orthorhombic ordered Hf0.5Zr0.5O2 (space group Cmmm) by GGA-PBE → computed widest gap in the density of states around E_F 3.588 eV, computed ε(lowest unoccupied) − ε(highest occupied) 3.588 eV
hexagonal ordered In0.5Ga0.5Se (space group P63mc), neutral Se vacancy (next to 3 In), periodic cell with 32 atoms by HSE06@PBE → computed widest gap in the density of states around E_F 0.899 eV, computed ε(lowest unoccupied) − ε(highest occupied) 0.899 eV
thenardite (Na2SO4) by HSE06@PBE → computed widest gap in the density of states around E_F 7.159 eV, computed ε(lowest unoccupied) − ε(highest occupied) 7.159 eV
rhombohedral ordered Al1.5Ga0.5O3 (space group R3) by HSE → computed widest gap in the density of states around E_F 6.727 eV, computed ε(lowest unoccupied) − ε(highest occupied) 6.727 eV; vs experimental value: Al1.5Ga0.5O3 (alloy, R-3c): band gap = 7.88 eV (film, XPS energy-loss onset)
trigonal WMoSSe3 (space group P3m1) by HSE → computed widest gap in the density of states around E_F 1.207 eV, computed ε(lowest unoccupied) − ε(highest occupied) 1.207 eV
orthorhombic TiSi2O6 (space group C222) by HSE → computed widest gap in the density of states around E_F 6.048 eV, computed ε(lowest unoccupied) − ε(highest occupied) 6.048 eV
tetragonal Li2AgNbS4 (space group P-42m), Br-on-S substitution, with 25% bromine by GGA-PBE → computed widest gap in the density of states around E_F 1.666 eV, computed ε(lowest unoccupied) − ε(highest occupied) 0.000 eV
TiSn3S7Se, neutral Sn vacancy (next to 5 S and 1 Se) in a sheet, periodic cell with 36 atoms by r²SCAN → computed widest gap in the density of states around E_F 0.480 eV, computed ε(lowest unoccupied) − ε(highest occupied) 0.480 eV